Calculated properties

ScTi3CN3 (Pm-3m); r²SCAN; bulk modulus B 268 GPa
KAl(CO3)2 (R-3c); r2SCAN+rVV10; bulk modulus B 73 GPa
cadmium neptunium oxide (CdNpO4) (Cmmm); r²SCAN; bulk modulus B 133 GPa
rubidium magnesium titanium oxide (Rb2MgTi5O12) (Imm2); r2SCAN+rVV10; bulk modulus B 77 GPa
nickel beryllium boride (NiBeB2) (Amm2); PBE; bulk modulus B 194 GPa
lanthanum osmium nitride (LaOsN3) (R-3c); r²SCAN; bulk modulus B 260 GPa
hexagonal ZrP (P63/mmc); r²SCAN; bulk modulus B 142 GPa
AlB2-type TaB2 (P6/mmm); PBE; bulk modulus B 305 GPa; vs measured: bulk modulus 336.3 GPa (AlB2-type hexagonal, powder, equation of state from high-pressure X-ray diffraction)
sodium thallium tantalum oxide (NaTlTa2O6) (R-3); r²SCAN; bulk modulus B 43 GPa
LiYPb (P63mc); r²SCAN; bulk modulus B 53 GPa
Ti3Sn intermetallic (Fm-3m); r²SCAN; bulk modulus B 117 GPa
lanthanum vanadium nitride (La3V2N6) (I4/mmm), NM calculation; r²SCAN; bulk modulus B 163 GPa